Calculated properties

PBEsol gives HfS2 (Pca21) a theoretical band gap of 0.99 eV. In experiments on HfS2 (phase not stated), the band gap is 1.96 eV (single crystal, 298 K, indirect, E perpendicular to c, optical transmission). r2SCAN predicts that C3H12AlN (R3m) (+3.6% biaxial strain in the (11-20) plane, other dimensions held) has a theoretical band gap of 5.81 eV. optPBE-vdW predicts that RuCu3Al3 (R3m) (+1% uniaxial strain along [11-20]) has a theoretical band gap of 0.00 eV. r2SCAN predicts that BaGe2 (P-3m1) has a theoretical band gap of 0.00 eV. As measured, BaGe2 (orthorhombic, Pnma) has a band gap of 1.0 eV. BLYP predicts that Ir4Ru5 (I4/mmm) has a theoretical band gap of 0.00 eV. HSE06 predicts that Ruddlesden-Popper Ba2ZrO4 (I4/mmm) (+3% uniaxial strain along [001], other dimensions held) has a theoretical band gap of 4.72 eV. HSE06 gives Sr4In3AuN4 (I4mm) (+1.5% biaxial strain in the (001) plane) a theoretical band gap of 0.00 eV. HSE06 gives TiZr2C2 (Immm) (+1% biaxial strain in the (001) plane) a theoretical band gap of 0.00 eV. r2SCAN gives InCuS2 (R-3m) a theoretical band gap of 1.35 eV. Experiment gives InCuS2 (chalcopyrite, I-42d) a band gap of 1.53 eV (single crystal, 300 K, spectroscopic ellipsometry). HSE06+D3(BJ) predicts that SnV2S5Te (P3m1) has a theoretical band gap of 0.00 eV. TM gives MnPd2 (Pnma) a theoretical band gap of 0.00 eV. WC gives K2TeBrCl5 (I4mm) (+2.4% uniaxial strain along [100]) a theoretical band gap of 2.26 eV. LDA predicts that HfCdMg2 (P4/mmm) (on the lattice of TiCdMg2) has a theoretical band gap of 0.00 eV. HSE06 gives FePdSb (P4/nmm) (spins up-up-down-down) a theoretical band gap of 0.00 eV. HISS predicts that RbRaF6 (P-3) has a theoretical band gap of 0.00 eV. LDA gives Pb2ZnWO6 (Fm-3m) (on the lattice of Ba2ZnWO6) a theoretical band gap of 2.59 eV.